compound & space group & system & functional & remark & result & observed \\
\hline
Bi2MgMnO6 & P21/c & - & r²SCAN & - & shear modulus of elasticity 71 GPa; elastic modulus 179 GPa & - \\
Fe3Co3Ga2 & Pmmm & - & r²SCAN & - & maximum local magnetic moment 2.95 Bohr magnetons; saturation magnetization 1.50 T; Fermi-level spin polarization magnitude 12 %; energy change from FM to the most stable non-FM ordering 97 meV per magnetic atom & - \\
Sc4As3Te & Cmmm & - & GGA-PBEsol & - & E_f -1.39 eV atom⁻¹ & - \\
KInSe2 & I-42d & - & HSE & - & calculated minimum direct band gap 2.21 eV; calculated E_g^SOC 2.18 eV & KInSe2 (C2/c): optical gap 2.71 eV (at an unstated temperature, from a Tauc plot of absorption, on a film), band gap 2.71 eV (film, UV/visible spectroscopy) \\
NiFe2O4 & P4122 & (110) surface & r2SCAN+U+rVV10 & may be polar & E_surf 1.87 J m-2 & - \\
beta-Ga2Se3 & - & - & r2SCANh & - & calculated E_gap 2.21 eV & band gap 1.98 eV (β, 300 K, indirect, optical absorption) \\
Cu8Hg3IrSi4Te8Se8 & C2 & - & r2SCAN+rVV10 & - & bulk modulus 66 GPa & - \\
TaIrSi & Pnma & - & r²SCAN & - & E_f -0.88 eV atom⁻¹ & - \\
CeAsS & Pnma & - & r²SCAN & - & E_f -1.83 eV atom⁻¹ & - \\
HfFe6Ge6 & P6/mmm & - & r²SCAN & - & net magnetization 0.00 μB/atom & - \\
CaNi4Ga2 & I4/mcm & - & r²SCAN & - & net magnetization 0.00 μB/atom & - \\
NdTiGe & P4/nmm & - & r²SCAN & - & shear modulus of elasticity 49 GPa; elastic modulus 122 GPa & - \\
AuTaO3 & C2/m & - & r2SCAN+rVV10 & - & E_f -2.12 eV atom⁻¹ & - \\
AlAsSe3 & Cmc2_1 & - & an optimally tuned hybrid (PBE-based) & - & tuned short-range exact-exchange admixture 21.7 %; WF spread Ω for the orbital used to tune the hybrid 3.60 Å² & - \\
V7Os & I4/mmm & - & r²SCAN & - & E_f -0.23 eV atom⁻¹ & - \\
BeIn2Se4 & I-4 & - & r2SCAN+rVV10 & - & mass density 5.24 g/cm^3; E_hull (compound itself excluded from the hull) 1 meV atom⁻¹; cohesive energy per atom 3.59 eV atom⁻¹ & - \\
Lu2AsTe & R-3m & - & r2SCAN+rVV10 & - & E_f -1.59 eV atom⁻¹ & - \\
CsCu4S3(001) surface & P4/mmm & - & r²SCAN & - & E_surf 0.33 J m-2 & - \\
Bi7RhBr8(012) surface & P2_1/c & - & r2SCAN+rVV10 & - & E_surf 0.16 J m-2 & - \\
Pb6Se5 & C2/m & (131) surface & r2SCAN+rVV10 & - & E_surf 0.29 J m-2 & - \\
AgMg2AlS4 & I-42m & - & r²SCAN & - & m*_DOS,e 0.27 m0; density of states effective mass of holes m_dh 5.61 m0; minimum energy separation to the next conduction band for states near the CBM 0.43 eV; smallest principal value of the conduction-band effective mass tensor 0.27 m0; heaviest principal electron mass 0.28 m0; absolute CBM offset between spin channels 0.00 eV & - \\
Co3Be5(001) surface & Cmmm & non-spin-polarized & r²SCAN & - & E_surf 2.90 J m-2 & - \\
DyFe2SiC & Cmcm & - & r²SCAN & - & mass density 7.73 g/cm^3; E_hull (compound itself excluded from the hull) -17 meV atom⁻¹; DOS at the Fermi level 0.35 per eV per atom & - \\
NaBi3O4Br2 & Cmcm & - & r²SCAN & - & cell volume per atom 19.7 Å^3/atom & - \\